Calculated properties

Formula  Space group  Functional  Mean atomic volume [Å3/atom]  lab value
CsYZnTe3  Cmcm  HSE06+D3  33.6  volume = 35.46 Å³/atom (153 K, diffraction)
Mn2PtAg  P4/mmm  r²SCAN  15.5  -
MnSnSi2O6  No. 15  r2SCAN+U  12.3  -
NaCd2Ta2N5  No. 36  r²SCAN  15.4  -
SrYPd2  No. 59  r²SCAN  24.9  -
Li4BaAs2  R-3m  HSE06+D3  18.9  -
Hf5Pb2B8  No. 12  r²SCAN  13.2  -
PdCuAu3  No. 8  r²SCAN  15.9  -
K3Sc3Te2Se4  No. 164  r2SCAN+rVV10  27.7  -
Ca3Co2PdN2  No. 115  r²SCAN  16.6  -
LiMgBeAl2PTe4  No. 4  r²SCAN  26.6  -
LaZnAsO  No. 186  r²SCAN  19.6  -
Pt2PbSb  No. 59  PBEsol  21.2  -
Hf6Ge4Si4SbTe  No. 25  r²SCAN  18.4  -
Sc3O  R-3m  r²SCAN  18.9  -
Ag15Pt2Ir15S32  No. 10  r²SCAN  19.5  -
TlSc3S5  Pnma  r2SCAN+rVV10  22.7  -
Ta2Sb  No. 129  r²SCAN  21.6  -
KAgPaAsSe2  Cmcm  r²SCAN  27.4  -
ZnAl2SnAs4  No. 121  HSE06  24.1  -
TiHg  P4/nmm  r²SCAN  18.8  TiHg (P4/mmm): volume = 18.29 Å³/atom (diffraction)
Mg4HfSn4GeF30  No. 1  r²SCAN  13.8  -
ordered Mg0.9375Zn0.0625GeSb1.9375P0.0625  No. 1  HSEsol  30.1  -
Cs3VO3(O2)  Cm  r²SCAN  22.2  -